DFT results

With PET-OMAD-S (machine-learned potential), we obtain for SiO2 (P6422) (-1.6% biaxial strain in the (0001) plane) a volume of 13.7 Å³/atom. In the lab, unstrained SiO2 (P6222) shows a volume of 13.23 Å³/atom (diffraction).
Calculations on stannite Cu2HgSnSe4 (I-42m) with r2SCAN meta-GGA yield a volume of 24.7 Å³/atom. When it is measured, the volume is 24.25 Å³/atom (diffraction).
With PET-OMat-S (machine-learned potential), we obtain for ordered InTe0.5S0.5 (Ima2) (at a pressure of 4 GPa) a volume of 26.5 Å³/atom.
With PET-MAD-S 1.6 (machine-learned potential), we obtain for Ba2Sn2N3F3 (Cm) a volume of 16.6 Å³/atom.
Calculations on Ga3Al3As2Sb4 (Cm) with PBE+D3(BJ) yield a volume of 27.2 Å³/atom.
With GFN1-xTB (tight binding), we obtain for WSSe (P-3m1) (+1.5% strain applied along the [11-20] axis) a volume of 18.1 Å³/atom.
Calculations on YMnC (P4/nmm) with PET-OMat-S (machine-learned potential) yield a volume of 15.0 Å³/atom.
With r2SCAN meta-GGA, we obtain for BaCaHf2O6 (P4/mmm) a volume of 13.9 Å³/atom.
Calculations on Ga3AlO6 (Cm) with MACE-MPA-0+D3(BJ) (machine-learned potential) yield a volume of 10.3 Å³/atom.
Calculations on V2TaMoS8 (P-6m2) (+2.25% biaxial strain in the (0001) plane) with PBE+D3(BJ) yield a volume of 18.0 Å³/atom.
With MACE-MPA-0 (machine-learned potential), we obtain for BaSrRu2O6 (Amm2) (+1% strain applied along the [100] axis) a volume of 13.2 Å³/atom.
With GGA-PBEsol, we obtain for ordered Ga0.75Al0.25As (Cm) (biaxially strained by +1% in the (001) plane) a volume of 23.0 Å³/atom.